1. Sr3MnO [Pm-3m]: vdW-DF2 formation energy -1.00 eV per atom
2. TaW4Mo4 [I4/mmm]: HSE06 calculated band gap 0.00 eV
3. Ca2Ga2O5 [Ima2, orthorhombic], [010] axis strained by +2.4%, remaining dimensions unchanged: mBJ calculated band gap 4.17 eV
4. ScMnH5 [C2/c, monoclinic]: HSE06 (remark: doubtful) volume 7.1 Å³ per atom
5. MgZn2O3 [P3m1, trigonal], [11-20] axis strained by +2.4%, remaining dimensions unchanged: GW (G0W0@r2SCAN) calculated band gap 2.94 eV [observed: MgZn2O3 (alloy, P63mc): band gap = 3.99 eV (film, optical transmission)]
6. Ru2Co3Si10 [R-3m, rhombohedral], at 5 gigapascals: r2SCAN density of states within about 0.4 eV of the Fermi level 0.355 states/eV per atom
7. Co7Ni5 [Pmm2, orthorhombic], uniaxial [001] strain of +3%: HSE06 (remark: doubtful) volume 11.9 Å³ per atom
8. Na2PtS2 [Immm, orthorhombic]: HSE06 (remark: doubtful) mean electron effective mass 0.41 electron masses
9. V4Ru8Ga3Si [Pmmm, orthorhombic], uniaxial [010] strain of -3%: r2SCAN density of states within about 0.4 eV of the Fermi level 0.488 states/eV per atom, energy relative to the unstrained cell 13.17 meV/atom, uniaxial stress, positive in tension -10.69 GPa
10. YSc2Al2N5 [I4/mmm, tetragonal]: r2SCAN density 4.500 g/cm³, mean distance to the nearest neighbour 2.099 Å, lattice constant a 3.180 Å, lattice constant c 22.10 Å, mean distance from the Al site to its 6 nearest neighbours 2.222 Å
11. WRh2 [I4/mmm, tetragonal]: MACE-MPA-0 (machine-learned potential) bulk modulus 261 GPa
12. CsCl-type calcium telluride, at 1.5 gigapascals: r2SCAN50 calculated smallest direct gap 2.407 eV
13. FeCo6Pd [Pmm2, orthorhombic]: PBEsol formation energy 0.06 eV per atom
14. Au2CdZn [I4/mmm, tetragonal]: SCAN density of states within about 0.2 eV of the Fermi level 0.237 states/eV per atom, mean Fermi velocity 14.96 10⁵ m/s
15. C6H7BrO3 [P1, triclinic]: LDA (remark: doubtful: it includes the strain energy of another functional's geometry) formation energy -0.35 eV per atom
16. RuPd3Ge2Si2 [P4mm, tetragonal], biaxially strained by +0.75% in the (001) plane: r2SCAN density of states within about 0.2 eV of the Fermi level 0.186 states/eV per atom, spin polarisation near the Fermi level 15.96 %, largest spin moment on one atom 0.607 μB, energy relative to the unstrained cell 1.019 meV/atom, mean in-plane stress, positive in tension 1.657 GPa
17. Ti3Co2NiSi3 [P3m1], on the lattice of Hf3Co2NiSi3: r2SCAN+rVV10 density of states within about 0.2 eV of the Fermi level 0.444 states/eV per atom
18. Pb5MgSe3Te3 [P3m1], -1.5% biaxial strain in the (11-20) plane: PBEsol energy relative to the unstrained cell 3.768 meV/atom, mean in-plane stress, positive in tension -1.349 GPa
19. In3AlP2Sb2 [P-4m2]: PBEsol volume 28.0 Å³ per atom
20. NbSn4 [I-42m, tetragonal]: PET-OMat-S (machine-learned potential) shear modulus (Hill average) 26.99 GPa, Young's modulus (Hill average) 71.08 GPa, elastic constant C11 77.53 GPa, elastic constant C12 49.27 GPa, elastic constant C13 56.87 GPa, elastic constant C33 117.6 GPa
21. VAg3 [Pm-3m, cubic]: WC net magnetic moment 0.87 μB per atom
22. ZrTi2Si2 [P4/mbm, tetragonal], uniaxial [001] strain of -3%: PBEsol volume 15.6 Å³ per atom
23. C10H14FeN4O12 [P-1, triclinic], at 4 gigapascals: PBEsol+SOC net magnetic moment 0.10 μB per atom
24. Ag2CdSnS2Se2 [Fmm2, orthorhombic]: r2SCAN lattice constant a 8.204 Å, lattice constant b 8.418 Å, lattice constant c 12.15 Å, density 5.296 g/cm³, mean distance to the nearest neighbour 2.506 Å